When W3MoO12 (P4mm) is calculated with WC (remark: doubtful: it includes the strain energy of another functional's geometry), the ΔH_f is -2.14 eV per atom.

We ran PBE+D3(BJ) on hexagonal Sb₂Te (P3̄m1) ((0001) plane strained biaxially by -0.5%) and found that its strain energy E_s is 0.411 meV atom⁻¹ and its average in-plane stress (tensile positive) is -0.390 GPa.

We ran PBEsol on Ge₃C (P3m1) (uniaxially strained by -1.6% along [112̄0]) and found that its unit cell dimension a is 3.613 Å, its cell parameter along the c axis is 12.13 Å, its calculated density is 5.631 g/cm³, its average nearest-neighbor distance ⟨d_NN⟩ is 2.140 Å, its minimum first-shell distance around C is 1.992 Å and its maximum distance from C to its first-shell neighbors is 2.173 Å.

When CuS (P6₃mc) is calculated with rev-vdW-DF2, the average volume per atom is 17.4 A^3/atom. Experimentally, CuS (P63/mmc) has a volume of 17.04 Å³/atom (diffraction).

We ran PBEsol on ordered Na₀.₅Li₀.₅NbO₃ (R3) and found that its unit cell dimension a is 5.335 Å, its cell parameter along the c axis is 13.80 Å, its calculated density is 4.565 g/cm³, its average nearest-neighbor distance ⟨d_NN⟩ is 1.957 Å, its minimum first-shell distance around Li is 2.190 Å and its maximum distance from Li to its first-shell neighbors is 2.220 Å.

We ran HSE06 on ordered InP₀.₅As₀.₅ (P3m1) and found that its calculated band gap E_g is 0.43 eV.

When ordered K₀.₅Na₀.₅Cl (R3̄m) is calculated with PET-OMAD-S (machine-learned potential), the frequency of the lowest Γ-point optical mode (negative values denote imaginary frequencies) is 110.2 cm^-1.

When Fe₄CoPt₅ (P4/mmm) (uniaxially strained by -1.5% along [100]) is calculated with PBEsol (remark: doubtful), the strain energy E_s is 3.870 meV atom⁻¹.

We ran CHGNet 0.3.0 (machine-learned potential) on K₂CoNiF₆ (P4/mmm) and found that its average volume per atom is 13.7 A^3/atom.

When ordered ZrGe₀.₅Si₀.₅O₄ (I4̄) ((001) plane strained biaxially by -1%) is calculated with CHGNet 0.3.0 (machine-learned potential), the strain energy E_s is 2.169 meV atom⁻¹ and the average in-plane stress (tensile positive) is -3.425 GPa.

When antifluorite Mg₂Ge (Fm3̄m) is calculated with PET-OMAD-S (machine-learned potential), the K_0 is 49 GPa. In experiments on Mg2Ge (Fm-3m), the bulk modulus is 54.6 GPa (Voigt average from measured stiffnesses).

When Cu₂MnSn (Cmcm) ((100) plane strained biaxially by -1.5%) is calculated with WC, the DOS within ~0.2 eV of E_F is 0.509 states/eV per atom, the electron spin polarization in an energy window around E_F is -27.34 % and the largest single-site spin moment (m_max) is 3.417 Bohr magnetons. Measurements on unstrained Cu2MnSn (Heusler, Fm-3m) find an ordered moment of 4.1 μB (for Mn).

When TlGaBi2 (P4/mmm) (on the lattice of TlInBi2) is calculated with PBE (remark: doubtful: the k-mesh, or the interpolation on it, may be too coarse), the DOS within ~0.2 eV of E_F is 0.511 states/eV per atom and the avg. Fermi velocity v_F is 6.618 10⁵ m/s.

We ran PBE on NbSi4C3Ge2 (P3m1) and found that its ΔH_f is 0.10 eV per atom.

When YInAl₂N₄ (C2/m) is calculated with PET-OMAD-S (machine-learned potential), the frequency of the lowest Γ-point optical mode (negative values denote imaginary frequencies) is 144.9 cm^-1.

When Si2CGe (P-4m2) (+2% uniaxial strain along [110]) is calculated with PBEsol (remark: doubtful), the DOS within ~0.2 eV of E_F is 0.098 states/eV per atom.

We ran vdW-DF-C09 on MnSbS₃ (R3̄) and found that its largest single-site spin moment (m_max) is 2.610 Bohr magnetons.

We ran MACE-MPA-0+D3(BJ) (machine-learned potential) on ordered Zn₀.₅Cd₀.₅SnO₃ (Cm) and found that its average volume per atom is 13.1 A^3/atom.

When HfSiCSn (R3m) is calculated with rev-vdW-DF2, the DOS within ~0.2 eV of E_F is 0.552 states/eV per atom.

When BaCoPtAs₂ (I4̄m2) is calculated with LDA (remark: not the ground state), the magnetic moment per atom is 0.23 μB per atom.

When GeSi3O8 (Pmmm) (+1.6% biaxial strain in the (001) plane) is calculated with GLLB-SC, the directionally averaged hole effective mass (harmonic mean) is 1.572 m₀.

When Ti₃Nb₂N₅ (R3̄m) is calculated with PET-MAD-S 1.6 (machine-learned potential), the ΔH_f is -1.65 eV per atom.

We ran TPSS on GeSiCSn (Pmm2) and found that its DOS within ~0.2 eV of E_F is 0.304 states/eV per atom and its avg. Fermi velocity v_F is 7.905 10⁵ m/s.

We ran PBEsol on Cd2SSe (P3m1) and found that its directionally averaged hole effective mass (harmonic mean) is 0.255 m₀.

When BaPbTi2O6 (Pm) (-1.5% biaxial strain in the (001) plane) is calculated with PBEsol, the maximum distance from Pb to its first-shell neighbors is 2.629 Å and the (001) out-of-plane strain is 1.039 %.

We ran PBEsol+D3 on K₆NCl₃ (Fm3̄m) and found that its average volume per atom is 33.2 A^3/atom.

When ordered Ca₀.₅Sr₀.₅HfO₃ (P4/mmm) is calculated with SevenNet-0 (machine-learned potential), the K_0 is 167 GPa.

When Li₃Co₂AgO₆ (C2/m) is calculated with PBEsol, the ΔH_f is -1.32 eV per atom.

When Sr₃CaPtO₆ (R3̄c) is calculated with MACE-MPA-0 (machine-learned potential), the ΔH_f is -2.46 eV per atom.

We ran PBEsol on Mg3CdO4 (Cm) and found that its mean bond length between the Cd site and its 5 nearest neighbours is 2.197 Å.

We ran optB88-vdW on ordered Hf₀.₅Zr₀.₅F₄ (P2) (remark: doubtful) and found that its directionally averaged hole effective mass (harmonic mean) is 2.984 m₀.

We ran LDA on ordered Ga₀.₅Al₀.₅N (P3m1) (same cell size and shape as InAlN₂) and found that its effective mass of electrons is 0.17 m₀.